Simulation summary

triclinic C7H10O5 in P1 | TASK | calculated min. direct gap: 5.945 eV
orthorhombic PtCu3 in Pmm2 | DFT (r2SCAN) | mean density of states in a window of roughly ±0.2 eV centred on EF: 0.327 states/eV per atom
wolframite nickel tungstate, +2% biaxial strain in the (010) plane | SevenNet-0 (machine-learned potential) | strain-induced change in total energy: 5.726 meV atom⁻¹ | ⟨σ∥⟩ (tension positive): 4.076 GPa
monoclinic C10H8N2S2 in P2_1/c, at 1.5 GPa | r2SCAN+rVV10 (remark: doubtful) | harmonic average of the effective mass of holes over crystal directions: 1.100 m0
tetragonal Hf2PdSb3 in P-4m2 | PBEsol+DMFT | largest screened d-shell local moment in the paramagnetic phase: 0.021 Bohr magnetons | max. instantaneous d moment: 0.758 Bohr magnetons | quasi-particle mass in units of the bare band mass: 1.007
tetragonal GeSc2Te4 in I-4 | hybrid DFT (HSE06) | formation energy from the elements: -0.77 eV per atom
CaInSn4 in Immm | DFT (r2SCAN) | volume: 28.0 Å^3/atom
Si2CN4 in Aea2, +1% uniaxial strain along [010] | hybrid DFT (HSE06) | calculated min. direct gap: 5.833 eV | strain-induced change in total energy: 1.564 meV atom⁻¹ | σ (uniaxial, tension positive): 3.845 GPa
ilmenite-type magnesium metastannate in R-3 | hybrid DFT (HSE06) | volume: 11.3 Å^3/atom
triclinic C6H10Cl4N4Pt in P-1, at 2 GPa | r2SCAN+D3(BJ) | volume: 11.1 Å^3/atom [measured: C6H10Cl4N4Pt (P-1) at ambient pressure: volume 12.15 Å³/atom (293 K, diffraction)]
monoclinic CdZrSi2O7 in C2 | vdW-DF | calculated min. direct gap: 3.987 eV
orthorhombic TaFeNi2 in Amm2 | PET-OMat-S (machine-learned potential) | bulk modulus B: 200 GPa